Simulation summary

Compound  Space group  Case  Functional  Remark  Result  experiment
Mn2GaAl  Pmmm  (110) surface plane, t_film = 13.0 Å  DFT-r2SCAN  -  WF 4.67 eV  -
LaCuSi  P6_3/mmc  Ga(Si) defect, 1-in-8 replacement  DFT-PBEsol  -  average DOS within approximately ±0.4 eV of the Fermi level 0.702 states/eV per atom  -
Ge2SSe  Pmc2_1  two-dimensional crystal, thickness of 2 layers  rev-vdW-DF2  doubtful  EA 3.79 eV  -
In2Al3As4Sb  R3m  -  DFT-PBE  -  lowest Γ-point phonon frequency excluding acoustic modes (imaginary reported as negative) 33.33 cm⁻¹  -
hexagonal antiperovskite BiBa3N  -  -  DFT-r2SCAN  -  volume 34.4 Å3/atom  -
Zn3S2Se  P3m1  neutral Li(i) defect, simulation box of 36 atoms  DFT-PBEsol  -  maximum host-atom displacement Δr_max 0.184 Å  -
Yb  Fm-3m  neutral Yb interstitial, 27-atom cell  DFT-PBEsol  -  maximum host-atom displacement Δr_max 0.332 Å  -
PbZrO3  P4mm  -  DFT-PBEsol  -  average ε∞ 6.140; static refractive index n(0) averaged over directions 2.478; refractive index difference ne − no -0.075  PbZrO3 (Pbam): electronic permittivity 4.8, refractive index 2.18 (at 589 nm, middle principal value)
Co9Cu5  P3m1  Fe(Co) defect (site 9 of 9), x_Fe = 3.7%  DFT-PBEsol  -  unit-cell edge length a 2.467 Å; c lattice constant 28.51 Å; avg. dopant–NN distance (12 neighbors) 2.498 Å; relative change in mean atomic volume 0.086 %  -
YTaO4  P2_1  (100) surface plane, t_film = 15.3 Å  DFT-PBE  doubtful: it includes the strain energy of another functional's geometry  specific surface energy 1.06 J m⁻²  -
TaNbN2  Amm2  (100) surface plane, t_film = 13.3 Å  DFT-PBE  -  WF 4.18 eV  -
TiCr2Si6  C222  (001) surface, 12.7 Å film  rVV10  doubtful  WF 4.58 eV  -
cubic BaF2  Fm-3m  Pb substituting for Ba, 1 in 8  vdW-DF-C09  -  energy of substitution 5.04 eV  -
GeSb2Se4  R3m  two-dimensional crystal, layer count 1  DFT-HSE06  doubtful  EA 4.69 eV  -
YScAl2O6  R32  -  DFT-HSE06  -  calculated band gap 5.76 eV  -
Mg7Ge7C2N12  R-3  distant pair  PET-OMat-S (machine-learned potential)  -  binding energy Eb of the defect pair (negative for attraction) 0.307 eV  -
Nb2MoWSe8  -  two-dimensional crystal  DFT-r2SCAN  -  ionization energy 5.60 eV  -
PdNiGe  P3m1  -  PET-OMat-S (machine-learned potential)  -  volume 14.1 Å3/atom  -
RuCuAl4  I422  (100) surface plane, t_film = 9.0 Å  DFT-PBE  -  mean nearest-neighbour distance 2.526 Å; slab thickness between the outermost nuclei 7.414 Å; minimum distance between any two atoms 2.497 Å  -
AlBAs2  R3m  (11-20) surface plane, t_film = 3.7 Å  DFT-PBE  -  calculated band gap 1.48 eV  -
ε-Ti2N  -  -  DFT-r2SCAN  -  enthalpy of formation -1.47 eV/atom  formation enthalpy -397.4 kJ/mol (handbook value quoted as experimental)
BiSbS3  Cm  two-dimensional crystal, layer count 1  PBE+D3(BJ)  -  cleavage energy Ecl 0.35 J m⁻²  -
ScTaPb2Ge2  C2  -  PET-OMAD-S (machine-learned potential)  doubtful: the cell and its end members may not have kept one structure  formation energy referenced to the F222 phases of ScTaGe4 and ScTaPb4 101.9 meV atom⁻¹  -
LiGaO2  P41212  (001) surface, 6.4 Å film  DFT-PBEsol  -  specific surface energy 1.43 J m⁻²  -